Within PBE0-1/3, 2H-GaS (+1.12% shear, axes [1-100] and [11-20]) is found to have a calculated band gap of 3.66 eV. Experimentally, unstrained GaS (P63/mmc) has a band gap of 2.5 eV.
NaInGeF6 in P312 (lattice parameters set to NaInSnF6 values) was studied in DFT-LDA, where its calculated band gap equals 3.81 eV.
SrMg2Bi2 in I4/mmm ((001) in-plane biaxial strain of +2%, no out-of-plane cell relaxation) was studied in hybrid DFT (HSE06), where its calculated band gap equals 0.18 eV.
Within hybrid DFT (HSE06), Al4SiC4 in P63mc (under uniaxial strain of +1.5% in the [11-20] direction) is found to have a calculated band gap of 1.80 eV. Experimentally, unstrained Al4SiC4 (hexagonal wurtzite-type Al4SiC4, P63mc) has a band gap of 2.5 eV (phase modulated spectroscopic ellipsometry).